Calculated properties

HfZrMoTiO8 in P222, +1.6% uniaxial strain along [010], other dimensions held / PBEsol+DMFT / largest lasting moment of a d shell in the paramagnet: 1.776 μB / largest instantaneous moment of a d shell: 2.134 μB
AlGa6As7 in R3m, #160 / HSE06 hybrid DFT / formation energy: -0.50 eV/atom
LaHfNO2 in Pmma, #51, at 7.5 GPa / r²SCAN+rVV10 / volume: 13.4 Å³/atom
CaGeSe2O8 in R-3m, #166, on the lattice of CaGeS2O8 / DFT (PBEsol) / electron effective mass: 0.44 m_e
NbOF2 in P4/mmm / DFT-LDA / density of states within about 0.2 eV of the Fermi level: 0.409 states/eV per atom / mean Fermi velocity: 4.959 10⁵ m/s / shear modulus (Hill average): 57.17 GPa / Young's modulus (Hill average): 152.8 GPa / elastic constant C11: 349.4 GPa / elastic constant C12: 22.28 GPa
NiCuGaAl in F-43m, #216 / r2SCAN meta-GGA / volume: 12.3 Å³/atom
LaHfSbO6 in P312, #149 / LAK / onset of strong absorption (10 per μm): 5.157 eV / reflectance at 589 nm: 10.40 % / refractive index at 589 nm: 1.952 / extinction coefficient at 589 nm: 0.000 / refractive index at 193 nm: 2.337 / extinction coefficient at 193 nm: 0.481
cubic caesium lead chloride, -1% biaxial strain in the (001) plane / r2SCAN meta-GGA / volume: 35.8 Å³/atom [experiment: unstrained CsPbCl3 (Pm-3m): volume 35.22 Å³/atom (diffraction)]
A15 Mo3Ir / DFT-LDA (remark: doubtful: it includes the strain energy of another functional's geometry) / formation energy: -0.08 eV/atom
Rb2SiAsP in Ima2, #46, on the lattice of K2SiAsP / LAK / electron effective mass: 0.68 m_e
Y3Ru2In in P4/mmm / HSE06 hybrid DFT (remark: without LO-TO splitting) / highest zone-center phonon: 220 cm-1
Ca2Sb3AsP2 in P1 / DFT (PBEsol) / volume: 25.6 Å³/atom